Formula  Symmetry  System  Theory  Ionization potential [eV]  lab value
calcium azide(011)  Fddd  -  DFT (r2SCAN)  6.6  -
V3LaO9(100)  C2221  -  DFT (r2SCAN)  8.5  -
In2BaSb4(001)  Pnma  -  r²SCAN+rVV10  3.4  -
CdCrO4  Cmcm  (011) surface, no spin  DFT (r2SCAN)  7.8  -
MgAlON  Pca21  (010) surface  DFT (r2SCAN)  4.2  -
Al2CS(0001)  R-3m  -  DFT (r2SCAN)  5.8  -
orthorhombic germanium monosulfide(100)  -  -  r²SCAN+rVV10  5.1  GeS (orthorhombic (GeS-type, Pnma)): ionisation energy = 5.7 eV (photoemission)
GaZnAsS(010)  Pmn21  -  r²SCAN+rVV10  5.1  -
Ga2AlAsSe3  Cm  (010) surface  r²SCAN+rVV10  5.5  -
Y2Si3O3N4 melilite(101)  -  -  DFT (r2SCAN)  4.7  -
SnZnSbP(001)  I212121  -  r²SCAN+rVV10  5.0  -
RuYLiH6(110)  F-43m  -  DFT (r2SCAN)  5.3  -
SnTi2O6(110)  C2/m  -  DFT (r2SCAN)  7.4  -
galena (lead sulfide)  -  (100) face  r²SCAN+rVV10  4.4  PbS (Fm-3m): ionisation energy = 5 eV (photoemission threshold)
LiNbO3-type zinc metastannate(11-20)  R3c  -  DFT (r2SCAN)  7.2  -
CaBaSi(101)  Pnma  -  DFT (r2SCAN)  2.3  -
MnAc2O5(001)  Pnma  -  r²SCAN+rVV10  3.6  -
NaRb2P(0001)  P63/mmc  -  r²SCAN+rVV10  1.8  -